According to PBEsol, Sr₂ZrHfO₆ in P4/mbm, No. 127 has a formation energy of -3.5 eV per atom.
According to PET-OMat-S (machine-learned potential), Sn3Ge3N8 in R3 has a shear modulus (Hill average) of 56.56 GPa, a Young's modulus (Hill average) of 147.1 GPa, an elastic constant C11 of 203.8 GPa, an elastic constant C12 of 73.43 GPa, an elastic constant C13 of 73.09 GPa and an elastic constant C33 of 262.9 GPa.
According to PBE, Y₃Ni₄Ge₆ in P2₁/m, No. 11 has a magnetic moment of 0.0 μB per atom.
At the PBEsol level, Cd2SSe in P4/mmm (started as P4/mmm) shows a formation energy of -0.5 eV per atom.
At the AM05 level, Ta₃NbWMo₃ in Cmm2, No. 35 shows a volume of 16 Å³ per atom.
At the PBEsol level, Li₂Ag in P6/mmm, No. 191 (fixed Li₂Pt cell) shows a resistivity times mean free path, ρλ (in the basal plane) of 9.111 10⁻¹⁶ Ω m² and a resistivity times mean free path, ρλ (along c) of 9.114 10⁻¹⁶ Ω m².
At the PBE level, TaVO₅ in P2₁/m, No. 11 (+1% uniaxial strain parallel to [100]) shows an electron effective mass of 2.35 electron masses.
According to vdW-DF, alpha-Co in P6₃/mmc, No. 194 has a volume of 11 Å³ per atom. In the lab, Co (P63/mmc) shows a volume of 11.08 Å³/atom (diffraction).
At the PBEsol level, CdSnHg₂Te₄ in Pmmm, No. 47 shows a formation energy of -0.2 eV per atom.
According to MACE-MPA-0 (machine-learned potential), Pb₂NbSnO₆ in P4/mmm, No. 123 (remark: without LO-TO splitting) has a highest zone-center phonon of 587 cm⁻¹.
According to PBEsol, HfTi₄N₅ in R3̄m, No. 166 (ε_biax = +2% in the (0001) plane) has a strain normal to the (0001) plane of -1.482 %.
At the rigid-ion Morse (force field) level, Mg₃Zn₂O₅ in C2/m, No. 12 (-3% uniaxial strain parallel to [001]) shows a volume of 9 Å³ per atom.
According to rev-vdW-DF2, BP in P6₃/mmc, No. 194 has a density of 2.188 g/cm³, a mean distance to the nearest neighbour of 1.855 Å, a lattice constant a of 3.213 Å, a lattice constant c of 7.092 Å and a shortest distance from B to another atom of 1.855 Å. When BP (zincblende, F-43m) is measured, the density is 2.94 g/cm³.
At the LDA level, cubic PbTiO₃ (Pm-3m starting model) shows a volume of 12 Å³ per atom. Experimentally, PbTiO3 (P4mm) has a volume of 12.67 Å³/atom (158 K, diffraction).
According to r²SCAN, FeCoO₂ in P3̄m1, No. 164 (remark: doubtful: it includes the strain energy of another functional's geometry) has an energy relative to the P3m1 order of 11.70 meV/atom.
According to MACE-MPA-0 (machine-learned potential), Li₂ZrWO₆ in R3, No. 146 has a lowest optical phonon at the zone centre (negative if imaginary) of 132.0 cm⁻¹.